DFT results

With r2SCAN, we obtain for copper iron sulfide (P-4m2, No. 115) a total magnetic moment per atom of 0.00 μ_B/atom.

With r²SCAN+rVV10, we obtain for Cd2BeTe3 (Cmc21) a bulk modulus B of 48 GPa.

Calculations on Sr5Sn2P6(100) (Pbam, No. 55) with r2SCAN yield an ionization potential of 2.94 eV.

With r²SCAN+rVV10, we obtain for antimony monoiodide(001) (C2/m, No. 12) a surface energy γ of 0.14 J m-2.

When TiB2 (P6/mmm) is measured, the formation enthalpy is -323.9 kJ/mol, or -1.119 eV/atom. With PBEsol, we obtain for titanium diboride (I41/amd, No. 141) a ΔHf of -1.11 eV/atom.

With an optimally tuned hybrid with spin-orbit coupling, we obtain for TlAg6Cu6Al11S24 (C2) a calculated E_gap of 2.20 eV.

Calculations on Mg2Zn(CN2)3 (R-3c, No. 167) with r2SCAN yield a total magnetic moment per atom of 0.00 μ_B/atom.

With HSE06, we obtain for TlAuS2 (Pmmm, No. 47) a ΔHf of -0.17 eV/atom.

With r2SCAN, we obtain for L21 Co2NbAl a bulk modulus B of 201 GPa.

With r2SCAN, we obtain for FeNi2Ir2(01-12) (R-3m, No. 166) a WF of 4.96 eV.

With HSE06, we obtain for Ge2SiN4 (R-3, No. 148) a calculated E_gap of 4.54 eV.

Calculations on GdSc22CrTe12S24 (Pmm2, No. 25) with HSE06 yield a calculated E_gap of 1.43 eV.

Calculations on Ti6Co8Be15 (Fm-3m, No. 225) with r2SCAN yield a bulk modulus B of 126 GPa.

With HSE06, we obtain for KBaSrLaTi4O12 (Amm2, No. 38) a calculated Eg^dir of 3.49 eV and a density ρ of 5.38 g cm⁻³.

Calculations on NaGaH3 (P21/c) with r2SCAN yield a density ρ of 2.39 g cm⁻³, an E_compound − E_competing phases of 2 meV per atom and an atomisation energy per atom of 2.37 eV/atom.

With r²SCAN+rVV10, we obtain for a neutral Te monovacancy (V_Te) in Sr5Bi2Te2 (Cmcm, No. 63) (Te-rich) an E_form of 4.38 eV.